DFT results

yttrium tantalum oxide (Y₃TaO₇) (Cmcm, orthorhombic), shear strain of +4.5% between the [001] and [100] directions; evGW0@r2SCAN; theoretical minimum vertical band gap: 5.881 eV
SnS₂ (tin disulfide) (R3̄m, rhombohedral), [11̄00] axis strained uniaxially by -1.2%; HSE06+D3; theoretical minimum vertical band gap: 2.359 eV; elastic strain energy: 1.306 meV/atom; uniaxial stress (+ tensile, − compressive): -1.462 GPa [lab value: unstrained SnS2 (CdI2 type (C6), P-3m1): smallest direct gap = 2.88 eV (direct transition, optical absorption)]
In₂Si₂O₇ (indium disilicate) (C2/m, monoclinic), (010) plane strained biaxially by -1.5%; DFT-r2SCAN; theoretical minimum vertical band gap: 3.624 eV
C₂₂H₂₄Se₄ (P1̄, triclinic); DFT (LDA); theoretical minimum vertical band gap: 1.321 eV
strontium gallium tantalum oxide (SrGaTaO₅) (C2/c, monoclinic), [010] axis strained uniaxially by -1.5%; BEEF-vdW; theoretical minimum vertical band gap: 3.825 eV
ZnSnSSe (P6₃mc, hexagonal), (0001) plane strained biaxially by -0.5%; DFT (LDA); theoretical minimum vertical band gap: 1.000 eV
Na₂TeO₄ (sodium tellurate) (Cmcm, orthorhombic); HSE06@PBE; theoretical minimum vertical band gap: 4.074 eV
Ca₃SiO (Pnma, orthorhombic), [100] axis strained uniaxially by -0.75%; DFT-HSE06; theoretical minimum vertical band gap: 0.636 eV; elastic strain energy: 0.499 meV/atom; uniaxial stress (+ tensile, − compressive): -0.949 GPa [lab value: unstrained Ca3SiO (Pnma): band gap = 0.87 eV (powder, diffuse reflectance)]
In₃Al₂P₄Sb (R3m, rhombohedral); DFT-r2SCAN; theoretical minimum vertical band gap: 0.774 eV
ilmenite cadmium metastannate (R3̄, rhombohedral), [112̄0] axis strained uniaxially by +1%; DD-RSH-CAM; theoretical minimum vertical band gap: 4.042 eV [lab value: unstrained CdSnO3 (ilmenite, R-3): band gap = 3.07 eV]
HfZrPt₂AlBi (I4̄, tetragonal), [001] axis strained uniaxially by +2%; vdW-DF; theoretical minimum vertical band gap: 0.902 eV
Cs₂GeF₂Br₂Cl₂ (Fmmm, orthorhombic); LC-ωPBE; theoretical minimum vertical band gap: 9.345 eV
intermetallic LiTiPtGa (F4̄3m, cubic), keeping the LiZrPtGa lattice; HSE12s; theoretical minimum vertical band gap: 1.914 eV; hole eff. mass (directional harmonic avg.): 0.825 mₑ; optical transition energy (median): 2.968 eV
CdAl₂O₄ (cadmium aluminate) (Imma, orthorhombic), (001) plane strained biaxially by +1.5%; DFT-HSE06; theoretical minimum vertical band gap: 3.706 eV; hole eff. mass (directional harmonic avg.): 1.055 mₑ; elastic strain energy: 3.894 meV/atom; average in-plane normal stress (+ tensile, − compressive): 3.854 GPa
Cd3ZnS2Te2 (R3m), +1% biaxial strain in the (0001) plane; HISS+SOC; theoretical minimum vertical band gap: 1.014 eV
sodium silver thallium fluoride (Na₂AgTlF₆) (R3, rhombohedral), (112̄0) plane strained biaxially by -2%; B3LYP; theoretical minimum vertical band gap: 3.100 eV
Li₂CuPS₄ (I4̄2m, tetragonal); PBEsol+D3(BJ); theoretical minimum vertical band gap: 1.806 eV
C₇H₉N (Fdd2, orthorhombic); HSE06+D3; theoretical minimum vertical band gap: 5.328 eV
Ag₆GeSO₈ (I4₁/amd, tetragonal), shear strain of +1.5% between the [100] and [001] directions; DFT-HSE06; theoretical minimum vertical band gap: 0.792 eV
As₂S₃ (arsenic(III) sulfide) (P1̄, triclinic), (001) plane strained biaxially by -1%; PBE0; theoretical minimum vertical band gap: 3.744 eV [lab value: unstrained As2S3 (phase not stated): smallest direct gap = 2.9 eV (single crystal, 10 K, strong direct-transition edge, optical absorption)]
scandium indium aluminum nitride (Sc₂InAlN₄) (Cm, monoclinic); WC; theoretical minimum vertical band gap: 1.543 eV
Mg3ZnO4 (Pmmm), +2% biaxial strain in the (100) plane; GW (G0W0 from PBE); theoretical minimum vertical band gap: 5.282 eV
magnesium lead fluoride (Mg₂PbF₆) (P3̄1m, trigonal); DFT-r2SCAN; theoretical minimum vertical band gap: 5.853 eV
GaAlPAs (Pmm2, orthorhombic), (001) plane strained biaxially by -2%; sX-LDA; theoretical minimum vertical band gap: 1.817 eV
strontium zinc cadmium oxide (Sr₄ZnCdO₆) (C2/m, monoclinic); DFT-HSE06; theoretical minimum vertical band gap: 2.150 eV
beryllium mercury selenide (Be₂HgSe₃) (Cc, monoclinic); PBEsol0; theoretical minimum vertical band gap: 3.156 eV
Ga₂TeSe (P6₃mc, hexagonal), (0001) plane strained biaxially by +0.8%; DFT (LDA); theoretical minimum vertical band gap: 0.384 eV [lab value: GaTe0.5Se0.5 (alloy, monoclinic, C2/m): band gap = 1.8 eV (nanostructure, photoluminescence)]
SiC (silicon carbide) (P3̄m1, trigonal); evGW@r2SCAN (remark: doubtful); theoretical minimum vertical band gap: 3.848 eV [lab value: SiC (cubic, F-43m): smallest direct gap = 6.0 eV (300 K)]
AsSe (arsenic monoselenide) (P2₁/c, monoclinic), [010] axis strained uniaxially by -1%; DFT (LDA); theoretical minimum vertical band gap: 1.245 eV
β-aluminum titanate (Cmcm, orthorhombic), uniaxial ε_[001] = +2%, ε⊥ = 0; DFT-HSE06; theoretical minimum vertical band gap: 4.974 eV
C₆H₁₀INO₂ (P1̄, triclinic), external pressure of 8 GPa; HSE06+D3(BJ); theoretical minimum vertical band gap: 5.038 eV; hole eff. mass (directional harmonic avg.): 1.758 mₑ
magnesium gold aluminum telluride (Mg₂AuAlTe₄) (I4̄2m, tetragonal); DFT-HSE06; theoretical minimum vertical band gap: 2.058 eV; hole eff. mass (directional harmonic avg.): 0.438 mₑ